Calculations on Ge3As4 (P31c) with PET-MAD-S 1.6 (machine-learned potential) yield an average volume per atom of 25.0 Å³/atom.
Experimentally, Ca2Nb2O7 (Fd-3m) has a volume of 12.56 Å³/atom (diffraction). With MACE-MPA-0+D3(BJ) (machine-learned potential), we obtain for calcium pyroniobate (Fd-3m) an average volume per atom of 13.3 Å³/atom.
Calculations on W3CrO12 (Pmmm) with PBE yield an average volume per atom of 13.5 Å³/atom.
With SevenNet-l3i5 (machine-learned potential), we obtain for InAlP2 (P3m1) (+2% uniaxial strain along [1-100]) an average volume per atom of 23.7 Å³/atom.
Calculations on NbW2MoS5Te3 (Pm) ((001) in-plane biaxial strain of -2%) with r2SCAN+D3(BJ) yield an average volume per atom of 20.4 Å³/atom.
Calculations on NbBPb2 (R3m) with PET-OMat-S (machine-learned potential) (remark: doubtful: it relaxed to a cell whose proportions differ from the given one's by over 8%) yield an average volume per atom of 24.4 Å³/atom.
Calculations on ReVS4 (P-6m2) with PBE+D3(BJ) yield an average volume per atom of 16.2 Å³/atom.
Experiment gives CuInO2 (R-3m) a volume of 13.60 Å³/atom (diffraction). With MACE-MPA-0 (machine-learned potential), we obtain for copper indium oxide (P-6m2) an average volume per atom of 13.6 Å³/atom.
Calculations on ZrPb (Pm-3m) with PET-OMat-S (machine-learned potential) yield an average volume per atom of 24.1 Å³/atom.
With MACE-MPA-0 (machine-learned potential), we obtain for AgCu4 (C2/m) ((100) in-plane biaxial strain of +1%) an average volume per atom of 13.4 Å³/atom.
With GFN1-xTB (tight binding), we obtain for ordered W0.5Mo0.5S2 (P-6m2) (remark: doubtful: it relaxed to a cell whose proportions differ from the given one's by over 8%) an average volume per atom of 17.3 Å³/atom.
In the lab, unstrained ZnS (10-layer polytype, P63mc) shows a volume of 19.76 Å³/atom (diffraction). Calculations on 10H-zinc monosulfide ((10-10) in-plane biaxial strain of -0.8%) with PET-MAD-S 1.6 (machine-learned potential) yield an average volume per atom of 19.4 Å³/atom.